monoclinic Ca<sub>4</sub>LaB<sub>3</sub>O<sub>10</sub> in Cm, no. 8 (P = 10 GPa) was studied in r2SCAN meta-GGA, where its unit-cell edge length a equals 7.937 Å, its lattice constant b equals 15.59 Å, its lattice parameter c equals 3.533 Å, its D<sub>calc</sub> equals 3.810 g/cm3, its nearest-neighbor distance averaged over all atoms equals 1.656 Å and its smallest first-neighbour distance of calcium equals 2.211 Å. Experimentally, Ca4LaB3O10 (Cm) has a = 8.166, b = 16.076, c = 3.631 Å (295 K, powder XRD, on the paper's own axes).